Q: What does HSE06@PBE give for hexagonal ordered Ge$_{1.5}$Si$_{1.5}$N$_4$ (P$\bar{6}$) (under biaxial strain of -1.5% in the (0001) plane)?
A: The computed minimum direct band gap is 4.992 eV.

Task: estimate the WC result for hexagonal TaNbCN (P$\bar{6}$) (ε_[0001] = +2%, uniaxial).
Answer: DOS within ~0.4 eV of E$_F$ 0.354 states/eV per atom

Q: What does r2SCAN+D3(BJ) give for wurtzite InP (P63mc)?
A: The computed energy gap is 0.9 eV.
Experimentally, InP (P63mc) has a band gap of 1.42 eV (nanostructure, 300 K, photoluminescence).

Q: What does GFN1-xTB (tight binding) give for Ge4Si (C2/m) (+1.6% biaxial strain in the (100) plane)?
A: The strain energy per atom is 4.981 meV per atom and the average in-plane stress (σ$_{xx}$ + σ$_{yy}$)/2 (tensile > 0) is 2.044 GPa.